orthorhombic K₂AgTaS₄ (Fddd)
functional: GGA-PBE
volume: 29 Å³/atom
experiment: volume = 27.69 Å³/atom (diffraction)

hexagonal Li₃EuAg₂ (P6/mmm)
functional: r2SCAN meta-GGA
volume: 21 Å³/atom

NiPtAl (P-3m1)
functional: r2SCAN meta-GGA
volume: 13 Å³/atom

PbMgP2Se6 (R3)
functional: r²SCAN+rVV10
volume: 26 Å³/atom

orthorhombic YRhBi (Pnma)
functional: r2SCAN meta-GGA
volume: 22 Å³/atom

Cs6OI2 (Fm-3m)
functional: r²SCAN+rVV10
volume: 54 Å³/atom

Cr2TaO6 (P42/mnm)
functional: r²SCAN+U
volume: 10 Å³/atom

AgCrO3 (C2/c)
functional: r²SCAN+U
volume: 13 Å³/atom

Co2V2O7 (C2/m)
functional: GGA-PBE
volume: 12 Å³/atom
experiment: Co2V2O7 (P21/c): volume = 11.71 Å³/atom (diffraction)

cubic CsPdBr₃ (Pm3̄m)
functional: HSE06 hybrid DFT
volume: 29 Å³/atom

hexagonal AgTaS₂ (P6₃/mmc)
functional: HSE06 hybrid DFT
volume: 18 Å³/atom

orthorhombic GdAu (Cmcm)
functional: r2SCAN meta-GGA
volume: 24 Å³/atom
experiment: GdAu (Pm-3m): volume = 23.35 Å³/atom (diffraction)

hexagonal Li₈AlAs (P6₃mc)
functional: GGA-PBE
volume: 17 Å³/atom

tetragonal SCl₃F (I4̄2m)
functional: r²SCAN+D4
volume: 25 Å³/atom

TiBH (R-3m)
functional: r2SCAN meta-GGA
volume: 8 Å³/atom

GeIrO4 (P-421m)
functional: r²SCANh
volume: 10 Å³/atom

triclinic Ho₅CdIO₁₂ (P1)
functional: GGA-PBE
volume: 14 Å³/atom

rhombohedral magnesium hexafluorozirconate (R3̄)
functional: r2SCAN meta-GGA
volume: 15 Å³/atom

triclinic PbFe₂O₄ (P1)
functional: r²SCAN+U
volume: 17 Å³/atom

tetragonal BaSrTc₂O₆ (P4/mmm)
functional: r2SCAN meta-GGA
volume: 13 Å³/atom

monoclinic Mg₂SbSeI₅ (Cm)
functional: rev-vdW-DF2
volume: 34 Å³/atom

trigonal Ta₂BTe₂ (P3̄m1)
functional: r²SCAN+rVV10
volume: 21 Å³/atom

rhombohedral Cs₂NaAu (R3̄m)
functional: GGA-PBE
volume: 62 Å³/atom

cubic potassium hexachlorostannate (Fm3̄m)
functional: r²SCAN+rVV10
volume: 27 Å³/atom
experiment: volume = 27.64 Å³/atom (diffraction)

half-Heusler FeTiTe
functional: r2SCAN meta-GGA
volume: 17 Å³/atom

hexagonal KCaBi (P6̄2m)
functional: r2SCAN meta-GGA
volume: 38 Å³/atom

tetragonal Ni₃Al₂Si₅ (I4/mmm), spin-paired calculation
functional: r2SCAN meta-GGA
volume: 13 Å³/atom

Tl4InS3 (I4/m)
functional: r²SCAN+rVV10
volume: 27 Å³/atom

rhombohedral Y₂Fe₆Co₉Al₂ (R3̄m)
functional: r2SCAN meta-GGA
volume: 13 Å³/atom

orthorhombic MnRh₂TeSe₃ (Imm2)
functional: r²SCAN+rVV10
volume: 22 Å³/atom

Rb2AgCoCl6 (C2/m)
functional: r²SCAN+U+rVV10
volume: 26 Å³/atom

sodalite-type SrB₃C₃
functional: r2SCAN meta-GGA
volume: 8 Å³/atom